Sn$_{4}$SeS$_{7}$, 2D slab by r2SCAN meta-GGA → calculated direct gap E$_{g}$,dir 1.771 eV
Hf$_{3}$ZrO$_{8}$ [P$\bar{4}$m2], +3% biaxial strain in the (110) plane by DFT (PBE) → electron band mass 1.05 m_0
Sr$_{4}$RhSbO$_{8}$ [C2/m], +2.25% uniaxial strain along [010] by DFT (PBEsol) → atomic volume 14 Å3/atom
MnCrGa$_{2}$ [Fm$\bar{3}$m], +2.25% shear strain between [110] and [001] by DFT (PBE) → magnetization M 1.1 μB per atom
LuAl$_{2}$N$_{3}$ [Immm] by DFT (PBE) → atomic volume 10 Å3/atom
Zr$_{3}$Ag [Pm$\bar{3}$m], -1.5% biaxial strain in the (001) plane, other dimensions held by AM05 (remark: without LO-TO splitting) → top zone-centre optical mode 211 cm-1
Ge$_{3}$Sn [Fm$\bar{3}$m] by DFT (PBEsol) → a 6.867 angstrom, calculated density 6.904 g/cm^3, mean nearest-neighbour distance 2.974 angstrom
RbC8 [Fddd], -1.2% uniaxial strain along [010] by r2SCAN meta-GGA → d$_{max}$ from Rb to its first coordination shell 3.189 angstrom, mean ε$_{trans}$ 0.158 %
4H-carborundum, started as P63mc (form 1) by r2SCAN meta-GGA → total energy with respect to the P3m1 structure -0.06 meV/atom
WMoS$_{2}$Se$_{2}$ [P$\bar{6}$m2], -1% uniaxial strain along [1-100] by PET-OMat-S+D3(BJ) (machine-learned potential) → strain energy per atom 1.119 meV/atom, tension-positive uniaxial stress -1.940 GPa
W$_{3}$Mn [R$\bar{3}$m] by DFT (PBEsol) → enthalpy of formation 0.1 eV per atom
BeGeF4 [Pnma] by SevenNet-l3i5 (machine-learned potential) (remark: doubtful: it includes the strain energy of another functional's geometry) → enthalpy of formation -2.7 eV per atom
VW$_{2}$Mo$_{3}$C$_{6}$ [P3m1] by revTPSS (remark: doubtful: it includes the strain energy of another functional's geometry) → enthalpy of formation -0.2 eV per atom
GaAlN$_{2}$ [Cm] by SevenNet-0 (machine-learned potential) → enthalpy of formation -1.0 eV per atom
Mg4S3Te [Pm], +1.5% uniaxial strain along [010] by DFT (PBEsol) (remark: doubtful) → directionally averaged hole effective mass (harmonic mean) 0.712 m_0
zinc gallium sulfide [Aem2] by PBE+D4 → relative energy vs. I$\bar{4}$ ordering 13.03 meV/atom
Pt2Zn3 [P63/mmc] by r2SCAN meta-GGA → N(E) within ~0.2 eV of E$_{F}$ 0.328 states/eV per atom
tetragonal perovskite lead titanium oxide, +3% uniaxial strain along [110] by DFT (PBE) → atomic volume 14 Å3/atom; vs experimental value: unstrained PbTiO3 (P4mm): volume 12.62 Å³/atom (298 K, diffraction)
Sc$_{5}$GaN$_{6}$ [P3m1], on the lattice of In5GaN6 by DFT (PBEsol) → bulk modulus K 108 GPa
NbMnFe$_{4}$ [P$\bar{6}$m2], +2% biaxial strain in the (0001) plane by DFT (PBE) → a 4.850 angstrom, c 7.706 angstrom, calculated density 7.852 g/cm^3, mean nearest-neighbour distance 2.509 angstrom, d$_{min}$(Mn–first shell) 2.780 angstrom, d$_{max}$ from Mn to its first coordination shell 2.949 angstrom
CsCl-type AlPt by EAM (force field) → atomic volume 15 Å3/atom
AuAgCu$_{2}$ [P4/mmm] by PET-OMAD-S (machine-learned potential) → bulk modulus K 143 GPa
Hf$_{3}$NbC$_{2}$N$_{2}$ [Cm], -3% uniaxial strain along [001] by DFT (PBE) → N(E) within ~0.2 eV of E$_{F}$ 0.292 states/eV per atom, strain energy per atom 14.43 meV/atom, tension-positive uniaxial stress -13.10 GPa
CdZnSeTe [P3m1], +0.5% biaxial strain in the (0001) plane by Stillinger-Weber (force field) → atomic volume 28 Å3/atom
Hf4Se3S5 [P3m1] by rev-vdW-DF2 (remark: doubtful: it includes the strain energy of another functional's geometry) → enthalpy of formation -1.7 eV per atom
Hf$_{5}$S$_{6}$Se$_{4}$ [P3m1] by SevenNet-0+D3(BJ) (machine-learned potential) → atomic volume 22 Å3/atom
TaNb3N4 [C2/m], at 5 GPa by r2SCAN meta-GGA → atomic volume 11 Å3/atom
rutile TiO2 [P42/mnm], -1.2% uniaxial strain along [001] by DFT (PBE) → atomic volume 11 Å3/atom; vs experimental value: unstrained TiO2 (P42/mnm): volume 10.41 Å³/atom (diffraction)
Ta$_{6}$PtPd [P4/mmm] by DFT (PBE) → N(E) within ~0.2 eV of E$_{F}$ 0.960 states/eV per atom
Ba$_{2}$TiSnO$_{6}$ [P4/mmm], +2.4% uniaxial strain along [001] by r2SCAN meta-GGA → electron band mass 0.39 m_0
Sr$_{2}$ZrTiO$_{6}$ [I4/m], +0.5% uniaxial strain along [001] by rigid-ion Morse (force field) → strain energy per atom 0.215 meV/atom, tension-positive uniaxial stress 1.045 GPa
InBAl$_{2}$Sb$_{4}$ [Pmm2] by revPBE (remark: doubtful: the gap is so narrow that the bands may be crossed or inverted) → calculated direct gap E$_{g}$,dir 0.074 eV